Calculated properties

- RuPd3Pt2Si3 [Amm2]: PET-OMat-S (machine-learned potential) (remark: without LO-TO splitting) highest Γ-point phonon frequency 376 cm⁻¹
- wurtzite InP [P63mc]: GGA-PBEsol (remark: without LO-TO splitting) highest Γ-point phonon frequency 326 cm⁻¹ [experiment: InP (F-43m): highest zone-centre phonon = 304 cm⁻¹ (at room temperature, by Raman scattering, on a single crystal)]
- Ca5Au4Mg [P4/mmm]: SevenNet-0 (machine-learned potential) (remark: without LO-TO splitting) highest Γ-point phonon frequency 177 cm⁻¹
- TiV2Fe [Immm]: HSE06 (remark: without LO-TO splitting) highest Γ-point phonon frequency 341 cm⁻¹
- ZnSnSe [R3m]: SevenNet-0 (machine-learned potential) (remark: doubtful: it relaxed to a cell whose proportions differ from the given one's by over 8%; without LO-TO splitting) highest Γ-point phonon frequency 219 cm⁻¹
- Co2Fe2PtNi3 [I4mm]: GGA-PBEsol (remark: without LO-TO splitting) highest Γ-point phonon frequency 276 cm⁻¹
- rhombohedral Lu6MoO12: GGA-PBEsol (remark: without LO-TO splitting) highest Γ-point phonon frequency 752 cm⁻¹
- YLuSi2 [Amm2]: PET-OMat-S (machine-learned potential) (remark: without LO-TO splitting) highest Γ-point phonon frequency 341 cm⁻¹
- SrSi2 [P4332]: WC (remark: without LO-TO splitting) highest Γ-point phonon frequency 425 cm⁻¹
- Mo5W4Al [P4/mmm]: HSE06 (remark: without LO-TO splitting) highest Γ-point phonon frequency 317 cm⁻¹
- Cd3Mg2Se4Te [R3m]: PET-OMAD-S+D3(BJ) (machine-learned potential) (remark: without LO-TO splitting) highest Γ-point phonon frequency 298 cm⁻¹
- CaTa7O9 [P4/mmm]: MACE-MPA-0 (machine-learned potential) (remark: without LO-TO splitting) highest Γ-point phonon frequency 591 cm⁻¹
- Sc4AsSe3 [I4/mmm]: HSE06 (remark: without LO-TO splitting) highest Γ-point phonon frequency 276 cm⁻¹
- NbZn2Sn [P4/mmm]: GGA-PBEsol (remark: without LO-TO splitting) highest Γ-point phonon frequency 220 cm⁻¹
- RbAg3F6 [Cmmm]: PET-MAD-S 1.6 (machine-learned potential) (remark: without LO-TO splitting) highest Γ-point phonon frequency 443 cm⁻¹
- TaMoN2 [P-3m1]: MACE-MPA-0 (machine-learned potential) (remark: without LO-TO splitting) highest Γ-point phonon frequency 580 cm⁻¹